DFT results

| crystal | symmetry | case | method | remark | result | experiment |
|---|---|---|---|---|---|---|
| ScIrCoGe | F-43m | under 20 GPa pressure | SCAN+rVV10 | - | calculated energy gap 0.0 eV | - |
| MnPt2Co3 | C2/m | [010] axis strained uniaxially by +0.75% | PBEsol | - | net magnetic moment μ 1.4 μB per atom | - |
| RbLi3Al4H4 | Pm | - | r²SCAN | - | atomic volume 20 Å³ per atom | - |
| Ti6Ge2Ta | P-62m | - | HISS+SOC | - | density of states within about 0.2 eV of the Fermi energy 0.507 states/eV per atom | - |
| Li4H16PN3C4O12 | P1 | - | r2SCAN+D3(BJ) | - | me* 0.74 mₑ | - |
| Ta4Ti3 | P6/mmm | - | PBEsol | doubtful: the cell is unstable against strain in DFT | bulk modulus K 161 GPa | - |
| Mn4CuAgGa2 | Pm | on the lattice of V4CuAgGa2 | PBEsol | doubtful | calculated energy gap 0.0 eV | - |
| CaSnO3 (calcium stannate) | R-3 | - | PBEsol | - | bulk modulus K 132 GPa | CaSnO3 (Pnma): bulk modulus 162.6 GPa (single crystal, single-crystal X-ray diffraction under pressure) |
| PbZn3Se2Te2 | Pmm2 | - | PET-OMat-S+D3(BJ) (machine-learned potential) | - | heat of formation -0.4 eV/atom | - |
| HfCoNi4 | F-43m | same cell size and shape as HfPtNi4 | PBEsol | - | mean nearest-neighbor separation 2.481 Å; mean distance between the cobalt site and the 16 closest atoms 2.794 Å | - |
| Zr2W2N3 | C2/m | [100] axis strained uniaxially by -0.8% | r2SCAN+SOC | - | density of states within about 0.2 eV of the Fermi energy 0.247 states/eV per atom | - |
| Mn2N (dimanganese nitride) | P63/mmc | - | HISS | - | atomic volume 9 Å³ per atom | - |